DFT results

[r2SCANh] tetragonal LuAu2 (space group I4/mmm): volume = 20 Å³/atom
[PBE0] orthorhombic CsB3O5 (space group P2_12_12_1): calculated band gap = 7.8 eV; vs lab value: optical gap 7.42 eV (absorption edge)
[PET-OMATPES (a learned potential that was trained on r2SCAN), at its own relaxed structure and not DFT's] rock salt BaS: formation energy = -2.5 eV/atom; vs lab value: formation enthalpy -111.2 kcal/mol (291 K)
[r2SCAN+U with independent particles and r2SCAN+U's gap, at long wavelengths] ZnCr2O4 (space group Fd-3m), on the r2SCAN+U structure: refractive index = 2.21, birefringence = 0.00693
[revTPSS] orthorhombic Mo2C: formation energy = -0.2 eV/atom; vs lab value: formation enthalpy -52.3 kJ/mol (orthorhombic, 298 K)
[revPBE+D3] SbAs (space group R3m): volume = 24 Å³/atom; vs lab value: SbAs (R-3m): volume 25.35 Å³/atom (diffraction)
[r2SCANh] rhombohedral ReCl3 (space group R-3m): volume = 28 Å³/atom; vs lab value: volume 26.13 Å³/atom (diffraction)
[B3LYP] elpasolite Cs2AgBiBr6 (remark: without LO-TO splitting): highest zone-center phonon frequency = 162 cm-1; vs lab value: highest zone-centre phonon 177.3 cm⁻¹ (single crystal, multi-wavelength Raman spectroscopy)
[MS2] 1T-ZrS2 (space group P-3m1): volume = 24 Å³/atom
[PBE+D3] rock-salt NaCl (space group Fm-3m): lattice constant a = 5.578 Å; vs lab value: a = 5.63 Å (NaCl type, 298 K)
[BEEF-vdW] fluorite CdF2 (space group Fm-3m): bulk modulus = 85 GPa; vs lab value: bulk modulus 100.53 GPa (fluorite, 295 K, isothermal, ultrasonic pulse)
[r2SCAN+rVV10 with independent particles and G0W0's gap] HgIn2Te4 (space group I-42m), on the r2SCAN+rVV10 structure: electronic permittivity = 9.31; vs lab value: electronic permittivity 8.53 (defect stannite, single crystal, along c, 300 K, infrared reflectivity)